Calculated properties

tetragonal Al₄AsBi₂Sb (P-4m2), superlattice with a 2 + 2 repeat by GGA-PBEsol → formation energy from the elements -0.04 eV atom⁻¹
tetragonal niobium phosphide (I4₁md) by MACE-MPA-0 (machine-learned potential) → average volume per atom 15.5 Å3/atom
tetragonal Ag₂BiLi₄Sb (P-4m2), superlattice with a 1 + 1 repeat by GGA-PBE → average volume per atom 19.2 Å3/atom
trigonal C₂Cs₂Pd (P-3m1) by PET-MAD-S 1.6 (machine-learned potential) → average volume per atom 29.4 Å3/atom; vs expt.: volume = 29.02 Å³/atom (diffraction)
hexagonal yttrium scandate (P6₃/mmc) by DFT-LDA (remark: doubtful: it includes the strain energy of another functional's geometry) → formation energy from the elements -3.93 eV atom⁻¹
Sc2O3 (P-3m1) by r2SCAN meta-GGA → CBM effective mass 0.91 m_0
Bi₂Se₂Te, 2D sheet, parallel bilayer, Se-on-Se stacking by DFT-LDA → calculated energy band gap 0.78 eV
monoclinic NbS₂Se₂W (Pm) by PBE+D3(BJ) → average volume per atom 19.2 Å3/atom
Sb₂Se₂SnTe₂, 2D sheet by HSE06@PBE (remark: doubtful) → ionisation energy 4.97 eV
BiSSbTe₂, 2D sheet, parallel bilayer, Te-on-Te stacking by PBE+D3(BJ) (remark: doubtful) → electron affinity 5.43 eV
orthorhombic AsGePZn (I2₁2₁2₁), superlattice with a 1 + 1 repeat by HSE06 hybrid DFT → calculated energy band gap 1.66 eV
MgHgTe2 (P3m1) by r2SCAN meta-GGA → calculated energy band gap 0.64 eV
monoclinic magnesium metasilicate (C2/m) by revPBE → formation energy from the elements -2.40 eV atom⁻¹; vs expt.: MgSiO3 (enstatite, Pbca): formation enthalpy = -1550 kJ/mol (298 K)
orthorhombic AsGaIn₂P₂ (Imm2) by MS2 → average volume per atom 24.7 Å3/atom
paraelectric antimony sulfoiodide by PET-OMat-S+D3(BJ) (machine-learned potential) → average volume per atom 28.9 Å3/atom; vs expt.: volume = 29.49 Å³/atom (diffraction)
WSeTe, sheet, two layers, turned 180°, Te over Se by r2SCAN+rVV10 (remark: doubtful) → electron affinity 4.64 eV